{"formula": "layered hexagonal (held flat) Zn0.67Mg0.33O with uncompensated vacancies on 4.17% of the O sites", "case": "0 GPa, Zn₃₂Mg₁₆O₄₆ quasirandom supercell, single configuration", "xc": "PBEsol", "remark": "not checked against measurements", "a lattice parameter [angstrom]": 3.421, "unit-cell parameter c [angstrom]": 4.368}
{"formula": "Mn-doped rocksalt ZnO with 8.33% of the cation sites substituted", "case": "0 GPa, Zn₄₄Mn₄O₄₈ quasirandom supercell, single configuration", "xc": "PBEsol", "remark": "not checked against measurements", "a lattice parameter [angstrom]": 4.276}
{"formula": "Ca-doped rocksalt ZnO with 41.7% of the cation sites substituted", "case": "0 GPa, Zn₂₈Ca₂₀O₄₈ quasirandom supercell, single configuration", "xc": "r2SCAN", "remark": "not checked against measurements", "a lattice parameter [angstrom]": 4.518}
{"formula": "polar orthorhombic (Pca21) Hf0.5Zr0.5O2 with uncompensated vacancies on 3.12% of the O sites", "case": "(001) film at -2% biaxial strain, one quasi-random Hf16Zr16O62 cell", "xc": "LDA", "remark": "not checked against measurements", "a lattice parameter [angstrom]": 5.091, "b lattice parameter [angstrom]": 4.898, "unit-cell parameter c [angstrom]": 5.070}
{"formula": "Ce-doped SrZrO₃ perovskite (1 Ce replacing Zr per 8 f.u.)", "case": "SG P1̄, σ_ij = 0, pseudocubic a ≤ b ≤ c", "xc": "r2SCAN+rVV10", "remark": "not checked against measurements", "unit cell parameter a [angstrom]": 4.119, "b-axis lattice constant [angstrom]": 4.126, "c-axis length [angstrom]": 4.128, "V/f.u. [Å^3]": 70.14, "average bond angle at the anions bridging octahedra [deg]": 154.1, "maximum absolute deviation of the lattice angles α, β, γ from 90° [deg]": 0.6}
{"formula": "layered hexagonal AlN co-doped with 8.33 cat% Sr and 8.33 cat% Hf, held flat", "case": "0 GPa, Al₄₀Sr₄Hf₄N₄₈ quasirandom supercell, single configuration", "xc": "r2SCAN+rVV10", "remark": "not checked against measurements", "a lattice parameter [angstrom]": 3.405, "unit-cell parameter c [angstrom]": 4.342}
{"formula": "layered hexagonal AlN co-doped with 16.7 cat% Ca and 16.7 cat% Zr, held flat", "case": "wz (0001) in-plane lattice, ε_∥ = +2%, 1 SQS, Al₃₂Ca₈Zr₈N₄₈", "xc": "LDA", "remark": "not checked against measurements", "a lattice parameter [angstrom]": 3.351, "unit-cell parameter c [angstrom]": 4.490}
{"formula": "Gd-doped layered hexagonal GaN (33.3% of cation sites, layers held flat)", "case": "wz (0001) in-plane lattice, ε_∥ = +3%, 1 SQS, Ga₃₂Gd₁₆N₄₈", "xc": "r2SCAN", "remark": "not checked against measurements", "a lattice parameter [angstrom]": 3.515, "unit-cell parameter c [angstrom]": 5.050}
{"formula": "sphalerite-type Al₀.₇₅Sc₀.₂₅N with Mg and Zr occupying 2.08% and 2.08% of the cation sublattice, respectively", "case": "0 GPa, Al₃₄Sc₁₂ZrMgN₄₈ quasirandom supercell, single configuration", "xc": "LDA", "remark": "not checked against measurements", "a lattice parameter [angstrom]": 4.476}
{"formula": "perovskite CaTiO3 with 1 Mg for Ti and 1 W for Ti in 8 formula units", "case": "lowest arrangement found, stress-free, space group P1, pseudocubic axes a ≤ b ≤ c", "xc": "LDA", "remark": "not checked against measurements", "unit cell parameter a [angstrom]": 3.769, "b-axis lattice constant [angstrom]": 3.787, "c-axis length [angstrom]": 3.790, "V/f.u. [Å^3]": 54.09, "average bond angle at the anions bridging octahedra [deg]": 152.1, "maximum absolute deviation of the lattice angles α, β, γ from 90° [deg]": 1.4}
{"formula": "perovskite SrHfO3 with 1 Bi for Sr and 1 Li for Sr in 8 formula units", "case": "lowest arrangement found, stress-free, space group Pm, pseudocubic axes a ≤ b ≤ c", "xc": "r2SCAN+rVV10", "remark": "not checked against measurements", "unit cell parameter a [angstrom]": 4.050, "b-axis lattice constant [angstrom]": 4.057, "c-axis length [angstrom]": 4.087, "V/f.u. [Å^3]": 67.15, "average bond angle at the anions bridging octahedra [deg]": 155.3, "maximum absolute deviation of the lattice angles α, β, γ from 90° [deg]": 0.6}
{"formula": "sphalerite-type Al₀.₇₅Sc₀.₂₅N with Mg and Si occupying 8.33% and 8.33% of the cation sublattice, respectively", "case": "0 GPa, Al₂₈Sc₁₂Si₄Mg₄N₄₈ quasirandom supercell, single configuration", "xc": "r2SCAN", "remark": "not checked against measurements", "a lattice parameter [angstrom]": 4.505}
{"formula": "wurtzite GaN with Mg on 37.5% of the cation sites and Mo on 12.5% of the cation sites", "case": "stress-free, one quasi-random Ga24Mg18Mo6N48 cell", "xc": "LDA", "remark": "not checked against measurements", "a lattice parameter [angstrom]": 3.267, "unit-cell parameter c [angstrom]": 5.146}
{"formula": "Ta₃B₄", "sg": "Immm", "observed": "a = 3.133 Å (on the paper's own axes)", "xc": "r2SCAN", "unit-cell parameter a [angstrom]": 3.1333, "b lattice parameter [angstrom]": 3.2854, "c-axis length [angstrom]": 14.0039}
{"formula": "calcium-substituted bulk AlN in the graphite-like hexagonal phase (sheets held planar, 6.25% of cations substituted, compensated by removing 2.08% of the nitrogen)", "case": "0 GPa, Al₄₅Ca₃N₄₇ quasirandom supercell, single configuration", "xc": "PBEsol", "remark": "not checked against measurements", "a lattice parameter [angstrom]": 3.345, "unit-cell parameter c [angstrom]": 4.191}
{"formula": "sphalerite-type ZnS with Ca occupying 8.33% of the cation sublattice", "case": "0 GPa, Zn₄₄Ca₄S₄₈ quasirandom supercell, single configuration", "xc": "LDA", "remark": "not checked against measurements", "a lattice parameter [angstrom]": 5.361}
{"formula": "Pd₂In", "sg": "Pnma", "xc": "r2SCAN", "unit-cell parameter a [angstrom]": 5.6613, "b lattice parameter [angstrom]": 4.2276, "c-axis length [angstrom]": 8.2858}
{"formula": "(In, Nb) co-doped SrZrO₃ perovskite (1 In and 1 Nb on Zr sites per 8 f.u.)", "case": "zero-stress geometry in P1̄, lowest-energy atomic arrangement found, axes chosen so that a_pc ≤ b_pc ≤ c_pc", "xc": "r2SCAN+rVV10", "remark": "not checked against measurements", "unit cell parameter a [angstrom]": 4.082, "b-axis lattice constant [angstrom]": 4.090, "c-axis length [angstrom]": 4.099, "V/f.u. [Å^3]": 68.42, "average bond angle at the anions bridging octahedra [deg]": 156.0, "maximum absolute deviation of the lattice angles α, β, γ from 90° [deg]": 0.4}
{"formula": "rock-salt AlN co-doped with 8.33 at.% Mg and 8.33 at.% Sn (cation basis)", "case": "0 GPa, Al₄₀Mg₄Sn₄N₄₈ quasirandom supercell, single configuration", "xc": "r2SCAN+rVV10", "remark": "not checked against measurements", "a lattice parameter [angstrom]": 4.113}
{"formula": "perovskite CaTiO₃ with 1 K for Ca and 1 Nb for Ti per 8 formula units", "case": "single SQS, zero stress, space group P1, pseudocubic axes with a ≤ b ≤ c", "xc": "r2SCAN+rVV10", "remark": "not checked against measurements", "unit cell parameter a [angstrom]": 3.830, "b-axis lattice constant [angstrom]": 3.831, "c-axis length [angstrom]": 3.845, "V/f.u. [Å^3]": 56.41}